Simulation summary

HSE06 run on Cu2MnS4Ti [#42] finished: calculated band gap = 1.99 eV
sX-LDA run on AgK5O2Pt [#123] finished: calculated band gap = 0.72 eV
rev-vdW-DF2 run on Ir2LaSn2 [#139], keeping the LaIr2Ga2 lattice finished: calculated band gap = 0.00 eV
HSE06 run on Cr2S3 [#167] finished: calculated band gap = 0.95 eV [measured: Cr2S3 (phase not stated): band gap 0.9 eV (n-type)]
HSE06 run on MgBe2Zn2S5 [R3m], -3% biaxial strain in the (10-10) plane, other dimensions held finished: calculated band gap = 3.71 eV
r²SCAN run on Nb2O6Sr [#162], pressure: 7.5 GPa finished: calculated band gap = 4.20 eV [measured: Nb2O6Sr (P21/c) at ambient pressure: band gap 4.18 eV (powder, UV-vis diffuse reflectance absorption edge)]
r²SCAN run on In4NSb3 [#160], pressure: 3 GPa finished: calculated band gap = 0.00 eV
r²SCAN run on C14H12N2S4 [#2] finished: calculated band gap = 0.88 eV
PBEsol+DMFT run on Al2Fe2Y [#139] finished: calculated band gap = 0.00 eV
WC run on Ca2CdO3 [#164] finished: calculated band gap = 2.40 eV
sX-LDA run on Sr2CuO2I [R-3m], -2.4% biaxial strain in the (0001) plane, other dimensions held finished: calculated band gap = 3.66 eV
LDA run on Ag2O4PbSi [#82], pressure: 4 GPa finished: calculated band gap = 1.44 eV